{"compound": "monoclinic HfSnO4", "space_group": "P2/c, no. 13", "method": "DFT-r2SCAN", "volume [Å³/atom]": 14}
{"compound": "tetragonal AuIn3As2Te2", "space_group": "P-4m2, no. 115", "system": "strained +6.75% in shear between [110] and [001]", "method": "BEEF-vdW", "remark": "without LO-TO splitting", "highest zone-center phonon [cm-1]": 196}
{"compound": "In5P3As2", "space_group": "C2", "method": "DFT (LDA)", "remark": "doubtful: the gap is so narrow that the bands may be crossed or inverted", "theoretical band gap [eV]": 0.1, "lab value": "In5P3As2 (alloy, F-43m): band gap = 0.93 eV (film, 4 K, photoluminescence)"}
{"compound": "cubic NiLa3O", "space_group": "Pm-3m, no. 221", "method": "DFT-HSE06", "formation energy [eV/atom]": -1.0}
{"compound": "triclinic CsVOBr3Cl", "space_group": "P1, no. 1", "method": "DFT-HSE06", "formation energy [eV/atom]": -1.6}
{"compound": "hexagonal Mg6AgGa2", "space_group": "P-62m, no. 189", "method": "DFT-PBEsol", "theoretical band gap [eV]": 0.0}
{"compound": "Ca2AlSi", "space_group": "Amm2", "method": "PET-MAD-S 1.6 (machine-learned potential)", "bulk modulus [GPa]": 45}
{"compound": "trigonal Pb2ZnI6", "space_group": "P-31m, no. 162", "method": "PET-OMAD-S+D3(BJ) (machine-learned potential)", "formation energy [eV/atom]": -0.9}
{"compound": "3R-WS2", "system": "-2.4% [1-100] uniaxial strain, lateral dimensions fixed", "method": "optB88-vdW", "energy relative to the unstrained cell [meV/atom]": 8.468, "uniaxial stress, positive in tension [GPa]": -6.350}
{"compound": "tetragonal TiHf2CN2", "space_group": "I4mm, no. 107", "system": "fixed TiNb2CN2 cell", "method": "LDA (VWN)", "density of states within about 0.2 eV of the Fermi level [states/eV per atom]": 0.297}
{"compound": "tetragonal LaY3Fe4C4", "space_group": "I4mm, no. 107", "method": "DFT-HSE06", "density of states within about 0.4 eV of the Fermi level [states/eV per atom]": 0.456}
{"compound": "cubic GaNbF6", "space_group": "Fm-3m, no. 225", "method": "DFT-HSE06", "lowest optical phonon at the zone centre (negative if imaginary) [cm⁻¹]": 17.95}
{"compound": "rock-salt PbSe", "system": "+1% (110) biaxial strain, out-of-plane dimension fixed", "method": "rev-vdW-DF2", "energy relative to the unstrained cell [meV/atom]": 1.969, "mean in-plane stress, positive in tension [GPa]": 1.122}
{"compound": "orthorhombic Li2GeSSe2", "space_group": "Cmc21, no. 36", "method": "DFT-r2SCAN", "remark": "without LO-TO splitting", "highest zone-center phonon [cm-1]": 353}
{"compound": "tetragonal Mg2SbH", "space_group": "P4/nmm, no. 129", "method": "DFT-PBEsol", "density [g/cm³]": 4.048, "mean distance to the nearest neighbour [Å]": 2.231, "lattice constant a [Å]": 4.295, "lattice constant c [Å]": 7.624, "mean distance from the Mg site to its first shell of neighbours [Å]": 2.181}
{"compound": "triclinic CrBr2Cl", "space_group": "P1, no. 1", "method": "r2SCAN+rVV10", "volume [Å³/atom]": 25}